{"compound": "GaInS3", "space_group": "P6_1, #169", "method": "HSE06", "calculated widest gap near the Fermi level [eV]": 3.174, "calculated gap between filled and empty levels [eV]": 3.174, "measured": "band gap = 2.73 eV (imaging spectroscopic ellipsometry)"}
{"compound": "In2Te5 (diindium pentatelluride)", "space_group": "C2/m, #12", "system": "neutral vacancy on the Te sublattice (next to 4 Te), 35-atom host supercell", "method": "DD-r2SCANH", "remark": "doubtful: the step to a band edge, which was taken from another method's bands, may not hold here", "calculated widest gap near the Fermi level [eV]": 0.588, "calculated gap between filled and empty levels [eV]": 0.588}
{"compound": "ordered In1.5Ga0.5Te5", "space_group": "Cm, #8", "method": "r2SCAN+D3(BJ)", "volume [Å³ per atom]": 34.4}
{"compound": "SrSiV2O8", "space_group": "P-3, #147", "method": "optB86b-vdW", "remark": "doubtful", "hole mass (harmonic mean over directions) [m_e]": 1.813}
{"compound": "Sn3NiPd2La3 (10-10) surface", "space_group": "P-62m, #189", "system": "film thickness 13.1 Å", "method": "HSE06", "density of states within about 0.2 eV of the Fermi level [states/eV per atom]": 0.391}
{"compound": "Na2Fe2OSe2", "space_group": "I4/mmm", "method": "HSE12s", "remark": "doubtful", "calculated band gap [eV]": 2.15}
{"compound": "CuScBaSe3", "space_group": "Cmcm, #63", "method": "r2SCAN", "density [g/cm³]": 5.523, "mean distance to the nearest neighbour [Å]": 2.616, "lattice constant a [Å]": 4.066, "lattice constant b [Å]": 13.92, "lattice constant c [Å]": 10.26, "mean distance from Se to its nearest neighbour [Å]": 2.433}
{"compound": "Zn6Zr2Sc (10-10) surface", "space_group": "P6/mmm, #191", "system": "film thickness 19.2 Å", "method": "r2SCAN", "density of states within about 0.2 eV of the Fermi level [states/eV per atom]": 0.827}
{"compound": "Al6NiCo (11-20) surface", "space_group": "R3m, #160", "system": "film thickness 4.1 Å", "method": "PBEsol", "magnetic moment [μB per atom]": 0.21}
{"compound": "Hf3SiC", "space_group": "Cmcm", "system": "neutral C vacancy, 30-atom cell, from the pure elements", "method": "SevenNet-0 (machine-learned potential)", "formation energy [eV]": 2.24}
{"compound": "ScGeO", "space_group": "P4/nmm, #129", "system": "Se-on-O substitution, 1 of 8 replaced", "method": "AM05", "density of states within about 0.4 eV of the Fermi level [states/eV per atom]": 0.229}
{"compound": "BaGaSnSb3", "space_group": "P21/m", "system": "neutral Sb vacancy (next to 3 Sn), 24-atom cell", "method": "PBEsol", "density of states within about 0.4 eV of the Fermi level [states/eV per atom]": 0.328}